TiGa3 (Pm-3m), (111) surface, 4.5 Å film
functional: DFT (PBEsol)
WF: 4.38 eV

AlInO₃ (R3c, No. 161), zinc-on-indium substitution, 1 in every 8 substituted
functional: DFT (PBEsol)
a-axis length: 5.128 Å
lattice constant c: 13.33 Å
⟨d⟩ from the doped site to its 6 NNs: 2.146 Å
volume change per atom: -0.899 %

scheelite lanthanum niobate, (001) face, 8.8 Å thin film
functional: DFT (PBE)
conduction band minimum below the vacuum level: 2.99 eV

YSc4N5 (I4/mmm), neutral Y vacancy, 50-atom cell, from the pure elements
functional: DFT (PBEsol)
formation enthalpy: 8.73 eV

KSbS2 (C2/c), (001) surface, 5.9 Å film
functional: DFT (PBE)
mean NN distance: 2.623 Å
film thickness t from the outermost nuclear positions: 3.220 Å
minimum atomic pair distance r_min: 2.359 Å

AgLi₆Zn (R3̄m, No. 166), (101̄0) face, 3.9 Å thin film
functional: DFT (PBE)
density of states within about 0.2 eV of the Fermi energy: 0.449 states/eV per atom

MoSTe (R3m, No. 160)
functional: HSEsol
calculated energy band gap: 0.74 eV

Mo₂S₄Te₂W, sheet
functional: HSE06 hybrid DFT
calculated energy band gap: 2.05 eV

Al₄GeO₈ (C2/m, No. 12)
functional: DFT (PBE)
V/N: 10.2 Å3/atom

MnZnOTe (P3m1), (11-20) surface, 7.8 Å film
functional: LDA+U
conduction band minimum below the vacuum level: 4.01 eV

ordered Hf₀.₅ZrTi₀.₅N (Amm2, No. 38), (010) face, 15.2 Å thin film
functional: DFT (PBEsol)
calculated energy band gap: 0.00 eV

ordered In₀.₈Ga₀.₂P (R3m, No. 160), (112̄0) face, 4.1 Å thin film
functional: DFT (PBE)
ionisation energy: 5.50 eV

PtSn₄ (Ccce, No. 68)
functional: DFT (PBE)
a-axis length: 6.538 Å
unit cell dimension b: 11.59 Å
lattice constant c: 6.532 Å
lab value: a = 6.421, b = 11.359, c = 6.377 Å (orthorhombic PtSn4 type, single crystal, 300 K, Ccca setting, single-crystal X-ray diffraction, on the paper's own axes)

6H-zinc(II) sulfide, phosphorus-on-sulfur substitution (site 3 of 3), with 16.7% phosphorus
functional: TPSS
calculated widest band gap in the vicinity of the Fermi level: 1.181 eV
calculated energy separation between the highest filled and lowest empty states: 0.000 eV
lab value: undoped ZnS (6H, P63mc): band gap = 3.84 eV

ordered In₀.₂Ga₀.₄Al₀.₄P (Cm, No. 8)
functional: r2SCAN meta-GGA
remark: doubtful: it includes the strain energy of another functional's geometry
formation energy: -0.57 eV per atom

Al5PAs4 (Cm), neutral Al vacancy (site 4 of 5), 30-atom cell
functional: DFT (PBE)
remark: doubtful
total magnetization of the cell: 1 Bohr magnetons

SSeTeZn₃ (P3m1, No. 156), neutral vacancy on the zinc sublattice (next to 3 S and 1 Se), 36-atom supercell, elemental reference states
functional: PET-OMat-S (machine-learned potential)
formation enthalpy: 2.89 eV

MgPbSeTe (R3m, No. 160)
functional: HSE06 hybrid DFT
calculated smallest valence-to-conduction band gap at the same k-point: 1.432 eV

F₃GeTl, zinc-on-thallium substitution in a sheet, 1 in every 4 substituted
functional: DFT (PBEsol)
remark: doubtful
conduction band minimum below the vacuum level: 4.00 eV

Ba₂ClP (R3̄m, No. 166), (112̄0) face, 6.9 Å thin film
functional: DFT (PBEsol)
ionisation energy: 2.90 eV

HfMoN₂ (P6̄m2, No. 187)
functional: DFT (PBEsol)
density of states within about 0.4 eV of the Fermi energy: 0.284 states/eV per atom

tungsten disulphide (WS₂) (P6₃/mmc, No. 194), sheet, layer number N = 1
functional: PBE+D3(BJ)
conduction band minimum below the vacuum level: 3.77 eV
lab value: WS2 (R3m): electron affinity = 3.62 eV (film, 1 layer, inverse photoemission with UPS)

rock-salt KCl (Fm-3m), Se substituting for Cl, 1 in 16
functional: r2SCAN meta-GGA
total magnetization of the cell: 1 Bohr magnetons
maximum site-projected spin moment: 0.720 Bohr magnetons

ordered In₀.₈Al₀.₂As₀.₂Sb₀.₈ (Cm, No. 8), mercury-on-indium substitution (site 1 of 4), 1 in every 12 substituted
functional: PET-OMAD-S (machine-learned potential)
ΔE_sub: 0.69 eV